* Na2S4SnZn in I-4: HSE06 calculated E_g (direct) 3.10 eV; vs expt.: band gap = 3.1 eV (tetragonal)
* F6LuRb2Tl in P1: HSE06 calculated E_g (direct) 6.54 eV, density 5.19 g/cm^3, energy above the lowest-energy combination of other phases 6 meV atom⁻¹
* BCuS2 in C222: HSE06 calculated E_g (direct) 2.90 eV; vs expt.: BCuS2 (I-42d): band gap = 3.61 eV (powder, UV-Vis diffuse reflectance)
* FeO4Sb in P2_1/c: r2SCAN+U calculated E_g (direct) 2.49 eV